| Compound | Space group | System | Theory | Remark | Result | measured |
|---|---|---|---|---|---|---|
| rhombohedral BaAl₂PbO₆ | R3̄ | - | hybrid DFT (HSE06) | - | calculated band gap 4.15 eV | - |
| tetragonal Ir₅Ag | P4/mmm | - | MACE-MPA-0 (machine-learned potential) | - | lowest optical phonon at the zone centre (negative if imaginary) 59.01 cm⁻¹ | - |
| hexagonal YIr₂In | P6₃/mmc | +4.5% uniaxial strain along [1-100] | DFT-PBEsol | doubtful: the average over energy may be far from the value at the Fermi level itself, and can even change the other way | density of states within about 0.2 eV of the Fermi level 1.106 states/eV per atom | - |
| tetragonal BaSrMnZn₂As₂O₂ | I4mm | - | DFT (r2SCAN) | - | net magnetic moment 0.54 μB per atom | - |
| Hf3Zr3VBi2 | P-62m | - | SOGGA | - | volume 21.5 Å³ per atom | - |
| orthorhombic Eu₂Co₃RuSi₄ | C222 | +3% uniaxial strain along [010], other dimensions held | DFT-PBEsol | - | density of states within about 0.2 eV of the Fermi level 1.183 states/eV per atom; spin polarisation near the Fermi level 63.39 %; largest spin moment on one atom 6.628 μB; energy relative to the unstrained cell 6.935 meV/atom; uniaxial stress, positive in tension 4.612 GPa | - |
| trigonal Ru₃Co₄Sn₂ | P3̄m1 | - | PET-OMat-S (machine-learned potential) | not the ground state | volume 14.1 Å³ per atom | - |
| orthorhombic NbC | Immm | on the lattice of NbB | DFT (r2SCAN) | - | bulk modulus 286 GPa | unstrained NbC (Fm-3m): bulk modulus 296 GPa |
| SrMoO3 | Imma | +6.75% shear strain between [100] and [001] | PET-OMat-S (machine-learned potential) | - | energy relative to the unstrained cell 7.581 meV/atom; shear stress 3.045 GPa | - |
| tetragonal Cd₂SiO₄ | I4/mmm | - | B3LYP | - | calculated smallest direct gap 3.825 eV | - |
| TiHfZrTaSe8 | Cm | - | r²SCAN+rVV10 | - | calculated band gap 0.00 eV | - |
| PbMgSe2 | Amm2 | on the lattice of PbCdSe2 | r²SCAN+rVV10 | - | mean distance to the nearest neighbour 2.722 Å; mean distance from the Mg site to its 5 nearest neighbours 2.877 Å | - |
| orthorhombic ZnSiO₃ | Ibam | +2% uniaxial strain along [001] | MS1 | - | volume 14.1 Å³ per atom | unstrained ZnSiO3 (C2/c): volume 11.05 Å³/atom (diffraction) |
| Co3NiCu2 | P4mm | +0.5% biaxial strain in the (001) plane | DFT-PBEsol | - | lattice constant a 2.471 Å; lattice constant c 10.55 Å; density 9.345 g/cm³; mean distance to the nearest neighbour 2.434 Å; shortest distance from Cu to its first shell of neighbours 2.471 Å; longest distance from Cu to its first shell of neighbours 2.533 Å | - |
| orthorhombic Ag₃ZrSe₄ | Pmm2 | - | optB88-vdW | doubtful: it includes the strain energy of another functional's geometry | energy relative to the Fmm2 order 31.00 meV/atom | - |
| cubic TaFe₃ | Pm3̄m | - | MACE-MPA-0 (machine-learned potential) | - | elastic constant C11 127.2 GPa; elastic constant C12 170.4 GPa; elastic constant C44 100.2 GPa | - |